In experiments on AlPO4 (P3121), the formation enthalpy is -1734 kJ/mol (298.15 K, HF solution calorimetry of Juza et al.). berlinite (AlPO4) (space group P3121) was studied in the RPA on formation and cohesion (on r2SCAN's orbitals), where its energy of formation from the elements within the RPA equals -2.87 eV/atom and its atomisation energy per atom within the random phase approximation (RPA) equals 5.60 eV/atom.

Within the RPA on formation and cohesion (on r2SCAN's orbitals), Ga2AlN3 (space group Imm2) is found to have an energy of formation from the elements within the RPA of -0.95 eV/atom and an atomisation energy per atom within the random phase approximation (RPA) of 4.78 eV/atom.

Rb2CuVS4 (space group Fddd) was studied in the RPA on formation and cohesion (on r2SCAN's orbitals), where its energy of formation from the elements within the RPA equals -1.149 eV/atom.

Within the RPA on formation and cohesion (on r2SCAN's orbitals), Ti3TaC4 (space group Pm-3m) (remark: from hcp Ti) is found to have an energy of formation from the elements within the RPA of -0.92 eV/atom.

orthorhombic Ru1 Ti3 (space group No. 71) was studied in the RPA on formation and cohesion (on r2SCAN's orbitals) (remark: from hcp Ti), where its energy of formation from the elements within the RPA equals -0.368 eV/atom.

Within the RPA on formation and cohesion (on r2SCAN's orbitals), orthorhombic B1 C1 Sc1 (space group No. 63) is found to have an energy of formation from the elements within the RPA of -0.60 eV/atom and an atomisation energy per atom within the random phase approximation (RPA) of 6.15 eV/atom.

tetragonal Co1 Ga2 (space group No. 140) was studied in the RPA on formation and cohesion (on r2SCAN's orbitals) (remark: from ferromagnetic hcp Co), where its energy of formation from the elements within the RPA equals -0.144 eV/atom.

As measured, As2Te3 (C2/m) has a formation enthalpy of -9 kcal/mol, or -0.0781 eV/atom (298 K) and a cohesive energy of 2.64 eV per atom (heats of formation). alpha-As2Te3 (space group C2/m) was studied in the RPA on formation and cohesion (on r2SCAN's orbitals), where its energy of formation from the elements within the RPA equals 0.00 eV/atom and its atomisation energy per atom within the random phase approximation (RPA) equals 2.46 eV/atom.